First-principles data

QSGW predicts that Mg substituting for Ge in cristobalite-like GeSe2 (I-42d) (25% Mg) has a calculated largest E_g near the Fermi energy of 2.253 eV and a calculated occupied-unoccupied gap of 2.253 eV. As measured, undoped GeSe2 (amorphous) has an optical gap of 2.2 eV (optical absorption).

PET-OMAD-S (machine-learned potential) predicts that a Pd substitutional on Cu in L21 TiCu₂Al (1 in 16) has a substitutional energy of -0.92 eV.

r2SCAN+rVV10 gives NiC2N2S2 (C2/m) a cell length a of 10.39 Å, a b lattice parameter of 3.610 Å and a c lattice constant of 6.058 Å. When it is measured, a = 10.507, b = 3.619, c = 6.163 Å (1.5 K, neutron powder diffraction, on the paper's own axes).

PBEsol gives the (1 1 0) surface of monoclinic KTaO₃ (C2/c, No. 15) (7.8 Å film) an electron affinity (EA) of 1.74 eV.

optB88-vdW predicts that NbAu2 (P6/mmm) has a density of states N(E) averaged over approximately E_F ± 0.4 eV of 0.388 states/eV per atom.

PBEsol gives a (100) film of Pd4Au5 (about 8 Å thick ({110} on the underlying cubic axes), with Zn for the outermost Au) a density of states N(E) averaged over approximately E_F ± 0.2 eV of 0.640 states/eV per atom.

PBEsol gives tetragonal ordered Mg₀.₅Hg₀.₂₅Zn₀.₂₅S (I-42m, No. 121) an atomic volume of 22.3 Å3/atom.

PET-OMAD-S (machine-learned potential) gives tetragonal LaPt₂Zn₂ (I4/mmm, No. 139) a single-crystal elastic constant C44 of 16.89 GPa and a Poisson's ratio (Voigt–Reuss–Hill average) of 0.441.

HSE06 predicts that a Br substitutional on F in monoclinic RbCl₂F (Cm, No. 8) (1 in 9) has a calculated largest E_g near the Fermi energy of 3.756 eV and a calculated occupied-unoccupied gap of 3.756 eV.

SevenNet-l3i5 (machine-learned potential) predicts that the (1 0 0) surface of monoclinic SrV₃O₈ (C2/m, No. 12) (12.9 Å film) has a surface energy per unit area of 1.05 J m⁻².

LDA predicts that NiPt2Ag5 (Cmmm) has a density of states N(E) averaged over approximately E_F ± 0.4 eV of 0.888 states/eV per atom and a largest local spin magnetic moment μ_spin of 0.000 Bohr magnetons.

r2SCAN+SOC gives a Sr substitutional on Ba in monoclinic BaLaSi₂ (P2₁/m, No. 11) (1 in 8) a density of states N(E) averaged over approximately E_F ± 0.4 eV of 0.643 states/eV per atom.

TASK gives a Hf substitutional on K in orthorhombic KNbO₃ (Amm2, No. 38) (25% Hf) a largest local spin magnetic moment μ_spin of 0.694 Bohr magnetons.

PBEsol gives Ti3Pt2PdZn2Al (Amm2) a Debye characteristic temperature from elastic data of 386.1 K.

PET-OMat-S (machine-learned potential) gives a neutral Ni-on-La antisite in LaZrNi2Ge2 (P-3m1) (24-atom cell, from the pure elements) a formation energy E_f of 3.64 eV.

r2SCAN+D3(BJ)-ATM predicts that a Bi substitutional on Zr (site 2 of 3) in trigonal Zr₃S₂Te₄ (P3m1, No. 156) (1 in 12) has a density of states N(E) averaged over approximately E_F ± 0.4 eV of 0.184 states/eV per atom.

PBEsol gives the (100) surface of SrMgAg5 (I-4m2) (10.8 Å film) a density of states N(E) averaged over approximately E_F ± 0.2 eV of 0.404 states/eV per atom.

r2SCAN+SOC predicts that a C substitutional on P (site 2 of 3) in tetragonal In₆P₅As (P-4m2, No. 115) (1 in 10) (remark: doubtful: it includes the strain energy of another functional's geometry) has a substitutional energy of 3.55 eV.

r2SCAN predicts that the (0 0 1) surface of monoclinic Mg₅In₂Sn₂ (C2/m, No. 12) (18.5 Å film) has a surface energy per unit area of 0.60 J m⁻².

PBEsol predicts that Ge substituting for Ta in beta-Li3TaO4 (C2/c) (1 in 4) has a substitutional energy of 6.56 eV.

HSE06 predicts that HfPdNiAl (P-3m1) (remark: doubtful: it includes the strain energy of another functional's geometry) has a heat of formation of -0.81 eV/atom.

PBEsol predicts that hexagonal MgCuP (P6₃mc, No. 186) has an atomic volume of 14.7 Å3/atom.

HSE06 gives the (10-10) surface of rhombohedral ordered InP₀.₂₅As₀.₇₅ (R-3m, No. 166) (3.4 Å film) a calculated VBM–CBM gap of 0.00 eV.

HSE06+D3 gives TiSn4S2Se8 (P3m1) a cell length a of 3.731 Å and a c lattice constant of 31.34 Å.